Calculated properties

[DFT (PBE)] magnesium monoxide, external pressure of 1.5 GPa: atomic volume = 9.5 A^3/atom; vs experimental value: MgO (Fm-3m) at ambient pressure: volume 9.31 Å³/atom (296 K, diffraction)
[DFT (PBE)] AlB2-type MgB2 (space group P6/mmm), -0.8% uniaxial strain along [0001]: atomic volume = 9.5 A^3/atom; vs experimental value: unstrained MgB2 (P6/mmm): volume 9.68 Å³/atom (diffraction)
[GW (G0W0 from LDA)] rock-salt CaS (space group Fm-3m): theoretical VBM–CBM gap = 4.12 eV; vs experimental value: band gap 4.41 eV
[DFT (PBEsol)] body-centered tetragonal indium metal, external pressure of 1 GPa (remark: doubtful: the k-mesh, or the interpolation on it, may be too coarse): unit cell dimension a = 3.356 angstrom, lattice parameter c = 4.452 angstrom, mean NN distance = 3.253 angstrom, minimum first-shell distance around In = 3.253 angstrom, longest In bond length in the first coordination shell = 3.356 angstrom; vs experimental value: In (face-centred tetragonal, I4/mmm) at ambient pressure: a = 4.594 Å (face-centred tetragonal cell)
[PET-OMAD-S (machine-learned potential)] cubic ordered Al0.75In0.25P (space group No. 215): Tr(κ_L)/3 at room temperature = 26.14 W/m-K, average lattice thermal conductivity of the isotopically pure crystal at room temperature = 26.20 W/m-K
[SevenNet-l3i5 (machine-learned potential)] fluorite-type platinum dialuminide, ε_biax = +2.4% in the (110) plane: strain energy = 3.216 meV/atom, mean biaxial stress (tension positive) = 1.054 GPa
[DFT (PBEsol)] V (space group Im-3m), -0.5% biaxial strain in the (001) plane (remark: doubtful): ρ(300 K) = 23.5 uOhm cm; vs experimental value: unstrained V (bcc, Im-3m): resistivity 19.6 μΩ cm (293 K)
[DFT (r2SCAN)] cubic InPd (space group No. 221): basal-plane ρ_e-ph at room temperature = 10.29 uOhm cm, c-axis electron-phonon resistivity at room temperature = 10.25 uOhm cm, electron-phonon interaction constant lambda = 0.477, mean free path l_e of conduction electrons at room temperature = 9.753 nm
[PBE+rVV10L] wurtzite boron monophosphide (space group No. 186), +2.4% biaxial strain in (11-20), no Poisson relaxation: theoretical minimum direct energy gap = 2.467 eV; vs experimental value: BP (F-43m): smallest direct gap 4.25 eV (film, photo- and electroreflectance)
[PET-MAD-S 1.6 (machine-learned potential)] trigonal Al2WNb3C2 (space group No. 156): elastic stiffness c44 = 146.8 GPa, Poisson's ratio (Voigt–Reuss–Hill average) = 0.224, aggregate compressional wave velocity V_P = 6.712 km s⁻¹, transverse sound velocity v_t of the polycrystalline aggregate = 4.001 km s⁻¹, elastic-constant Debye temperature T_D = 544.6 K
[DFT (r2SCAN)] NiAs-type PtSb (space group P63/mmc): average DOS within approximately ±0.2 eV of the Fermi level = 0.437 states/eV per atom, average v_F = 7.729 10⁵ m/s
[DFT (PBEsol)] cubic Bi2K (space group No. 227): bulk modulus = 35 GPa
[rev-vdW-DF2] alpha′-InAg3, external pressure of 5 GPa: average v_F = 12.71 10⁵ m/s
[WC] trigonal Al2LaGe2 (space group No. 164): average DOS within approximately ±0.2 eV of the Fermi level = 0.366 states/eV per atom
[DFT (r2SCAN)] cubic CuLi3 (space group No. 221) (remark: without LO-TO splitting): maximum zone-center phonon frequency (no LO-TO splitting) = 429 cm⁻¹
[DFT (PBE)] L11 CuNi (remark: doubtful): average DOS within approximately ±0.2 eV of the Fermi level = 0.850 states/eV per atom, intraband plasma energy for polarisation parallel to the c axis = 4.596 eV
[GFN1-xTB (tight binding)] anatase titanium(IV) oxide, ε_biax = +1% in the (001) plane (remark: doubtful): harmonic average of the effective mass of holes over crystal directions = 1.281 m_0; vs experimental value: unstrained TiO2 (anatase, I41/amd): hole mass 0.8 m_e
[PET-OMAD-S (machine-learned potential)] rhombohedral InBNSb (space group No. 160): atomic volume = 17.0 A^3/atom
[PET-OMat-S (machine-learned potential)] Ta2Re3 (space group R-3m): bulk modulus = 280 GPa
[revTPSS] delafossite CuRhO2 (space group R-3m), +0.8% biaxial strain in the (0001) plane: theoretical minimum direct energy gap = 1.223 eV
[GW (G0W0 from PBE)] Al2AsP (space group P-4m2), 1 + 1 superlattice: theoretical VBM–CBM gap = 1.94 eV
[DFT-LDA] AuCu3-type Pd3La: atomic volume = 17.4 A^3/atom; vs experimental value: volume 18.98 Å³/atom (diffraction)
[DFT (PBEsol)] PbFCl-type BaFI: elastic stiffness c33 = 34.89 GPa, elastic stiffness c44 = 21.78 GPa, Poisson's ratio (Voigt–Reuss–Hill average) = 0.282, aggregate compressional wave velocity V_P = 3.169 km s⁻¹, transverse sound velocity v_t of the polycrystalline aggregate = 1.745 km s⁻¹, elastic-constant Debye temperature T_D = 191.3 K; vs experimental value: C33 31.9 GPa (sound velocities), C44 19.2 GPa (sound velocities)
[DFT (PBEsol)] cubic B4Sb3P (space group No. 215): harmonic average of the effective mass of holes over crystal directions = 0.354 m_0, maximum phonon frequency at Γ (simulation cell) = 666.4 cm⁻¹, BP–BSb mixing energy (F-43m endmembers as reference) = 87.97 meV/atom